DFT results

In experiments on HgO (Imm2), the volume is 16.13 Å³/atom (diffraction).
Task: estimate the MACE-MPA-0+D3(BJ) (machine-learned potential) result for HgO [P3221].
Answer: volume per atom 16.8 Å³ per atom

Q: What does DFT-PBEsol give for tetragonal As2BrIZn4 [I-4, tetragonal] (+0.8% equibiaxial strain in (100))?
A: The volume per atom is 25.6 Å³ per atom.

Q: What does DFT-r2SCAN give for orthorhombic Al2HfSi [Cmcm, orthorhombic]?
A: The volume per atom is 16.3 Å³ per atom.

Q: What does HSEsol give for rhombohedral AlB3PSb3 [R3m, rhombohedral]?
A: The volume per atom is 18.2 Å³ per atom.

Task: estimate the DFT-PBEsol result for Ba4S3Se [Pm-3m].
Answer: volume per atom 32.6 Å³ per atom

Q: What does DFT-r2SCAN give for Li3TaSe3S [Cm]?
A: The volume per atom is 24.3 Å³ per atom.

Task: estimate the DFT (LDA) result for WNi2 [Cmcm].
Answer: volume per atom 11.7 Å³ per atom

Q: What does OFR2 give for Rb2BaCd2O4 [C2/m]?
A: The volume per atom is 20.8 Å³ per atom.

Task: estimate the DFT-PBEsol result for orthorhombic B2Cr2In [Cmmm, orthorhombic] (+1.5% strain applied along the [010] axis).
Answer: volume per atom 10.6 Å³ per atom

Task: estimate the TM result for cubic Au2MgY [Fm-3m, cubic].
Answer: volume per atom 20.1 Å³ per atom

Measurements on AlNaSe2 (C2/c) find a volume of 24.88 Å³/atom (diffraction).
Task: estimate the DFT-PBEsol result for tetragonal AlNaSe2 [I-42d, tetragonal].
Answer: volume per atom 25.8 Å³ per atom

Task: estimate the DFT-PBEsol result for CsNa2RhCl6 [R-3].
Answer: volume per atom 30.2 Å³ per atom

Q: What does GAM give for trigonal Al2CaMgPd2 [P-3m1, trigonal] (remark: doubtful: it relaxed to a cell whose proportions differ from the given one's by over 8%)?
A: The volume per atom is 17.9 Å³ per atom.

Q: What does r2SCAN+rVV10 give for Mo3Mn3Ir3Si2Ge [Imm2] (remark: doubtful)?
A: The volume per atom is 13.5 Å³ per atom.

In experiments on unstrained BaNiO3 (P63/mmc), the volume is 13.20 Å³/atom (diffraction).
Task: estimate the DFT-PBEsol result for 2H-BaNiO3 (-0.75% equibiaxial strain in (10-10)).
Answer: volume per atom 12.8 Å³ per atom

Q: What does DFT-HSE06 give for monoclinic CaNi3Si6Sr2 [C2/m, monoclinic]?
A: The volume per atom is 18.5 Å³ per atom.

Q: What does DFT-PBEsol give for orthorhombic Ag2AsS3 [Imm2, orthorhombic] (-3% equibiaxial strain in (100))?
A: The volume per atom is 20.6 Å³ per atom.

Q: What does PET-MAD-S 1.6 (machine-learned potential) give for monoclinic GeH3Na [P2_1/m, monoclinic]?
A: The volume per atom is 14.3 Å³ per atom.

Q: What does WC give for hexagonal AsHg2PSr2 [P-6m2, hexagonal]?
A: The volume per atom is 25.7 Å³ per atom.

Q: What does PET-OMAD-S (machine-learned potential) give for tetragonal LaO8Si2Ta [I-4, tetragonal]?
A: The volume per atom is 10.7 Å³ per atom.

Task: estimate the HSE06+D3(BJ) result for monoclinic PtSe6SnZr [Cm, monoclinic].
Answer: volume per atom 22.5 Å³ per atom

Q: What does DFT-r2SCAN give for Cd4Hg2S3TeSe2 [Cm] (-1.2% biaxial strain in the (001) plane)?
A: The volume per atom is 27.9 Å³ per atom.

Task: estimate the r2SCAN+D3(BJ) result for SiSeS [P21].
Answer: volume per atom 24.8 Å³ per atom

In experiments on unstrained Mo2O8Zr (C2/c), the volume is 13.00 Å³/atom (diffraction).
Q: What does DFT-PBEsol give for monoclinic Mo2O8Zr [C2/c, monoclinic] (-1.6% strain applied along the [010] axis)?
A: The volume per atom is 12.8 Å³ per atom.